First-principles data

In experiments on InP (F-43m), the volume is 25.03 Å³/atom (diffraction). Within PBEsol, InP is found to have a V/N of 25.4 Å³/atom.
Within SevenNet-l3i5 (machine-learned potential), Pt₄Ta (No. 87) is found to have a V/N of 15.9 Å³/atom.
Within PET-OMat-S (machine-learned potential), CdHg2ZnTe4 (P-4m2) (-1% biaxial strain in the (110) plane) is found to have a V/N of 34.5 Å³/atom.
PtRu (No. 51) was studied in r2SCAN+rVV10, where its V/N equals 14.3 Å³/atom.
Within PET-OMat-S (machine-learned potential), Ru₃Ta₂ (No. 139) is found to have a V/N of 15.9 Å³/atom.
Ga3P2Sb (Cm) was studied in PBEsol, where its V/N equals 22.7 Å³/atom.
Cu₃FrS₂ (No. 164) was studied in r2SCAN, where its V/N equals 28.3 Å³/atom.
MgAg2SiSe4 (I-42m) (+1.5% uniaxial strain along [001]) was studied in HSE06, where its V/N equals 25.5 Å³/atom.